According to SevenNet-l3i5 (machine-learned potential), rhombohedral Cl<sub>6</sub>Li<sub>2</sub>RbY (#148) has an average volume per atom of 30 Å³/atom.
According to r2SCAN, MgAl2P2 (P63/mmc) has an average volume per atom of 19 Å³/atom.
According to vdW-DF3-opt2, monoclinic AuIn<sub>4</sub>Pd<sub>2</sub> (#12) has an average volume per atom of 22 Å³/atom.
At the r2SCAN level, Mg3Nb6O11 (P-3m1) (-2.25% biaxial strain in the (0001) plane) shows an average volume per atom of 11 Å³/atom. In the lab, unstrained Mg3Nb6O11 (P-3m1) shows a volume of 11.80 Å³/atom (diffraction).
According to LDA, monoclinic Cd<sub>3</sub>HgSSe<sub>3</sub> (#6) has an average volume per atom of 27 Å³/atom.
According to PBEsol, Sn4Mg2S3Se3 (C2/m) (at 6 GPa) has an average volume per atom of 21 Å³/atom.
At the PBEsol level, rhombohedral Pt<sub>7</sub>Ta<sub>6</sub> (#166) shows an average volume per atom of 16 Å³/atom.
At the r2SCAN+D3(BJ) level, rhombohedral Bi<sub>2</sub>S<sub>2</sub>Se (#160) shows an average volume per atom of 27 Å³/atom.
According to r2SCAN, tetragonal CGa<sub>2</sub>V<sub>6</sub> (#139) has an average volume per atom of 13 Å³/atom.
At the PET-MAD-S 1.6 (machine-learned potential) level, orthorhombic O<sub>8</sub>Ru<sub>2</sub>TaV (#44) (biaxial ε<sub>∥</sub> = -1.2%, (010) plane) shows an average volume per atom of 10 Å³/atom.
According to r2SCAN, monoclinic ordered CaAl<sub>1.5</sub>Ga<sub>2.5</sub> (#6) has an average volume per atom of 20 Å³/atom.
According to HSE06, orthorhombic NiO<sub>4</sub>Se (#63) (remark: not the ground state) has an average volume per atom of 12 Å³/atom. Measurements on it find a volume of 11.58 Å³/atom (diffraction).
At the r2SCAN level, monoclinic Co<sub>3</sub>Ir (#12) shows an average volume per atom of 12 Å³/atom.
According to r2SCAN, trigonal Al<sub>5</sub>As<sub>3</sub>InP<sub>3</sub> (#156) has an average volume per atom of 22 Å³/atom.
At the PET-OMAD-S (machine-learned potential) level, Ba2Pt3CuSn4 (P-4m2) (+3% uniaxial strain along [001]) shows an average volume per atom of 24 Å³/atom.
At the SevenNet-0 (machine-learned potential) level, rhombohedral Nb<sub>2</sub>O<sub>8</sub>Sr<sub>3</sub> (#166) shows an average volume per atom of 16 Å³/atom.
According to MACE-MPA-0 (machine-learned potential), orthorhombic CaCu<sub>4</sub>O<sub>6</sub>Pb (#25) has an average volume per atom of 14 Å³/atom.
According to r2SCAN, tetragonal GeHfO<sub>7</sub>Sr<sub>3</sub> (#107) has an average volume per atom of 14 Å³/atom.
According to GAM, A15 Cr<sub>3</sub>Ir has an average volume per atom of 12 Å³/atom. In experiments on Cr3Ir (Pm-3n), the volume is 12.85 Å³/atom (diffraction).
According to PET-OMat-S (machine-learned potential), tetragonal CaCo<sub>4</sub>N<sub>4</sub>Sr (#97) has an average volume per atom of 15 Å³/atom.
According to HSE06+D3, thiourea (CH4N2S) phase VI (Pnma) (at 1 GPa) has an average volume per atom of 10 Å³/atom.
According to MACE-MPA-0 (machine-learned potential), orthorhombic Rb<sub>2</sub>Sb<sub>2</sub>Si (#72) (biaxial ε<sub>∥</sub> = -0.5%, (010) plane) has an average volume per atom of 39 Å³/atom.
At the HSE06 level, Nb3Se (Pm-3n) shows an average volume per atom of 17 Å³/atom.
According to PBEsol, CoRu2Ag (P4/mmm) has an average volume per atom of 13 Å³/atom.
According to HSE06, cubic Cu<sub>3</sub>LaO<sub>4</sub> (#223) has an average volume per atom of 12 Å³/atom.
At the PBEsol level, tetragonal AlCoPd<sub>6</sub> (#123) (remark: not the ground state) shows an average volume per atom of 14 Å³/atom.
At the PET-MAD-S 1.6 (machine-learned potential) level, monoclinic AgO<sub>6</sub>Sr<sub>2</sub>W (#12) (uniaxial strain ∥ [001]: +2.4%) shows an average volume per atom of 14 Å³/atom.
According to HSE06+D3(BJ), orthorhombic GeSeTe (#71) (P = 3 GPa) has an average volume per atom of 26 Å³/atom.
According to r2SCAN+rVV10, orthorhombic CaCu<sub>2</sub>LaSi<sub>4</sub> (#38) has an average volume per atom of 18 Å³/atom.
According to PET-OMat-S (machine-learned potential), tetragonal Al<sub>2</sub>Ni<sub>3</sub>Zn (#123) has an average volume per atom of 12 Å³/atom.
At the HSE06 level, tetragonal Hf<sub>2</sub>PdSb<sub>3</sub> (#115) shows an average volume per atom of 22 Å³/atom.
According to PBEsol, monoclinic AgIn<sub>2</sub>LiTe<sub>4</sub> (#5) has an average volume per atom of 33 Å³/atom.